Calculated properties

PET-OMat-S (machine-learned potential) gives ordered Cs₀.₅Rb₀.₅AgBr₃ (space group P4/mmm, #123) (P4/mmm ordering, 67% unlike pairs) (remark: doubtful: the cells may differ in a second way, such as a distortion that only some of them made, so their differences needn't come from the stated change) a volume per atom of 33 Å³ per atom. rev-vdW-DF2 predicts that Mo₃S₂Se₄TaTe₂ (space group P3m1, #156) has a volume per atom of 21 Å³ per atom. optPBE-vdW predicts that IrNiZn6 (space group Pmm2) has a volume per atom of 14 Å³ per atom. DFT-r2SCAN predicts that BeSiN2 (space group P3m1) has a volume per atom of 8 Å³ per atom. In experiments on BeSiN2 (Pna21), the volume is 8.36 Å³/atom (diffraction).